With MACE-MPA-0 (machine-learned potential), we obtain for Pt4LaBa (space group No. 216) a bulk elastic modulus of 114 GPa.

With PET-OMat-S (machine-learned potential), we obtain for Ga2ZnCo9 (space group No. 123) (remark: without LO-TO splitting) a top zone-centre optical mode of 255 cm^-1.

Calculations on chalcopyrite GaCuS2 with TASK yield a calculated Eg^dir of 1.930 eV. When it is measured, the band gap is 2.43 eV (chalcopyrite).

Calculations on Bi2KCs5 (space group No. 187) with WC yield a calculated Eg of 0.0 eV.